Calculated properties

According to LDA, a freestanding sheet of Co1 Fe1 O4 (+1% biaxial strain in its plane) (remark: doubtful) has a net spin moment of 0.5 μB per atom. At the r2SCAN level, Co2 Fe1 O6 Rb5 [I-42d] shows a net spin moment of 0.1 μB per atom. At the PBEsol level, MnFeAlAs [P21] (+1% uniaxial strain along [100]) shows a net spin moment of 0.8 μB per atom. At the LDA level, FePd (iron palladium) [Pm-3m] (remark: not the ground state) shows a net spin moment of 1.7 μB per atom. Measurements on Fe0.5Pd0.5 (alloy, Fm-3m) find a saturation moment per atom of 1.586 μB. At the optB88-vdW level, PtTiSi [F-43m] shows a net spin moment of 0.1 μB per atom. At the LDA level, Ba2FeTaO6 (barium iron tantalate) [P4/mmm] (+1.5% shear strain between [001] and [110]) shows a net spin moment of 0.3 μB per atom. According to r2SCAN, F12 K3 Mn2 Rb1 [P-4m2] has a net spin moment of 0.3 μB per atom. According to PBEsol, FePt2Ni5 [P4/mmm] (+1.5% biaxial strain in the (001) plane, other dimensions held) has a net spin moment of 0.9 μB per atom. At the PBE level, Fe1 Ni3 [C2/m] shows a net spin moment of 1.2 μB per atom. Measurements on Fe1 Ni3 (Pm-3m) find a saturation moment per atom of 1.183 μB (magnetic induction). According to r2SCAN, L12 Pt3Fe [Pm-3m] (remark: not the ground state) has a net spin moment of 1.2 μB per atom. In experiments on Pt3Fe (disordered fcc, Fm-3m), the saturation moment per atom is 1 μB (disordered by cold working, low temperature). According to PBE+U, NaYMnO4 [Pbcm] has a net spin moment of 0.4 μB per atom. According to PW91, dhcp cobalt [P63/mmc] has a net spin moment of 1.6 μB per atom. In experiments on Co (hexagonal), the saturation moment per atom is 1.715 μB (saturation moment at 0 K). At the rVV10 level, MnBr2 (manganese(II) bromide) [C2/m] (on the lattice of MnCl2) shows a net spin moment of 0.0 μB per atom. According to PBEsol, Mg1 Mn4 S6 [R-3] has a net spin moment of 0.0 μB per atom. At the PBE level, Ag1 Al1 Ni2 [P3m1] (-1.2% biaxial strain in the (10-10) plane) shows a net spin moment of 0.1 μB per atom. At the PBEsol level, orthorhombic PVO4 [Cmcm] (-0.75% biaxial strain in the (001) plane) shows a net spin moment of 0.3 μB per atom. According to PBEsol, V3Si [P63/mmc] has a net spin moment of 0.1 μB per atom. At the PBE level, RhNiCu [I4mm] (+1% biaxial strain in the (001) plane) shows a net spin moment of 0.5 μB per atom. According to r2SCAN, Co1 F6 Li1 Ni1 [P42nm] has a net spin moment of 0.0 μB per atom. According to r2SCAN, Mn2 O9 Os2 [Fdd2] has a net spin moment of 0.0 μB per atom. At the revTPSS level, C1 Mn1 O1 Si1 [Cm] (-1.5% biaxial strain in the (001) plane) shows a net spin moment of 0.0 μB per atom. According to PBE+U, GdNi8Si3 [C2/c] has a net spin moment of 0.6 μB per atom. At the PBEsol level, Fe5PtNi4 [P4/mmm] (+3.6% shear strain between [100] and [001]) shows a net spin moment of 1.6 μB per atom. According to PBE, FeNiGe2 [Pmc21] (-1.5% biaxial strain in the (001) plane) has a net spin moment of 0.3 μB per atom. According to MS2, Mn2 Ni1 O6 Sn1 [R3] (+1.5% biaxial strain in the (0001) plane) has a net spin moment of 0.6 μB per atom. According to WC, Al1 Co1 Ir1 Ni1 [F-43m] has a net spin moment of 0.5 μB per atom. At the LDA level, Ga1 Mn3 [Pm-3n] (remark: not the ground state; doubtful) shows a net spin moment of 0.0 μB per atom. In experiments on Ga1 Mn3 (tetragonal D0_22, I4/mmm), the saturation moment per atom is 0.25 μB (approximate value). According to PBE, Fe [I4/mmm] (-1.5% biaxial strain in the (001) plane) has a net spin moment of 0.0 μB per atom. When Fe (bct, I4/mmm) is measured, the saturation moment per atom is 2.2 μB (40 K, 0.8 nm film on MgO(001), Au capped, polarised neutron reflection). According to PBE, CuMnP [P4/nmm] (-1.2% uniaxial strain along [100]) has a net spin moment of 0.0 μB per atom. According to PBE+U, Ag2 Gd1 Zn9 [P63/mmc] has a net spin moment of 0.6 μB per atom. According to LDA+U, Eu3In2O5F2 [I4/mmm] has a net spin moment of 1.7 μB per atom. According to PBE+U, Li2 O8 Se1 V3 [R-3m] has a net spin moment of 0.4 μB per atom.